Simulation summary

[MACE-MPA-0 (machine-learned potential)] sodium metagallate (NaGaO2) (space group P3m1, No. 156): atomic volume = 14 Å3/atom [measured: NaGaO2 (Pna21): volume 13.12 Å³/atom (diffraction)]
[PET-OMAD-S (machine-learned potential)] Mg7SeTe6 (space group R-3m, No. 166): atomic volume = 25 Å3/atom
[MACE-MPA-0 (machine-learned potential)] ordered Sn0.125Si0.375Ge0.5 (space group P-43m, No. 215), -2% (001) biaxial strain: atomic volume = 23 Å3/atom
[DFT (r2SCAN)] BaPbHf2O6 (space group P4/mmm, No. 123): atomic volume = 14 Å3/atom
[DFT (PBEsol)] TaW3C2N2 (space group Pmm2, No. 25): atomic volume = 10 Å3/atom
[DFT (PBE)] CrTiMoN3 (space group P3m1, No. 156): atomic volume = 10 Å3/atom
[DFT (PBEsol)] Ni3Sn2Sb2 (space group C2/m, No. 12): atomic volume = 18 Å3/atom
[PBE+D3(BJ)] Ti2Pt3Se10 (space group P-3m1, No. 164): atomic volume = 21 Å3/atom
[DFT (PBEsol)] Hf3MoC4 (space group Pm-3m): atomic volume = 12 Å3/atom
[DFT (PBEsol)] MoCoNi2 (space group Pmmm, No. 47) (remark: not the ground state): atomic volume = 11 Å3/atom
[DFT (PBEsol)] 2H-zinc monoselenide: atomic volume = 23 Å3/atom [measured: volume 22.39 Å³/atom (diffraction)]
[DFT (PBE)] Y2CdP2Br2 (space group R3m), -0.75% biaxial strain in the (0001) plane: atomic volume = 30 Å3/atom
[DFT (PBE)] ordered ZnS0.5Se0.5 (space group P3m1, No. 156), -1% (0001) biaxial strain: atomic volume = 21 Å3/atom
[DFT (PBE)] SbFeNi2O6 (space group R3), -2% biaxial strain in the (0001) plane: atomic volume = 10 Å3/atom
[DFT-LDA] ruthenium tetraoxide (RuO4) (space group C2/c, No. 15): atomic volume = 13 Å3/atom
[DFT (PBE)] wurtzite CdTe (space group P63mc), -2% biaxial strain in the (0001) plane: atomic volume = 35 Å3/atom [measured: unstrained CdTe (F-43m): volume 34.01 Å³/atom (diffraction)]
[PET-OMat-S (machine-learned potential)] ScNb3 (space group P2/m, No. 10): atomic volume = 19 Å3/atom
[DFT (r2SCAN)] Rb2FBr (space group P4/mbm, No. 127), -0.5% axial strain in the [100] direction: atomic volume = 30 Å3/atom
[DFT (PBEsol)] FePt2Ni5 (space group P4/mmm, No. 123), -0.75% (001) biaxial strain: atomic volume = 12 Å3/atom
[DFT (PBEsol)] Nb3Si4As2 (space group C222, No. 21): atomic volume = 15 Å3/atom
[DFT (PBE)] TaNbN2 (space group P-6): atomic volume = 12 Å3/atom
[DFT (PBEsol)] ordered SrHf0.5Zr0.5O3 (space group Amm2, No. 38): atomic volume = 14 Å3/atom
[DFT-LDA] ordered Si0.375Ge0.625 (space group P-43m, No. 215), -1% (001) biaxial strain: atomic volume = 21 Å3/atom
[DFT (PBE)] germanium(IV) selenide (GeSe2) (space group I-42d, No. 122): atomic volume = 30 Å3/atom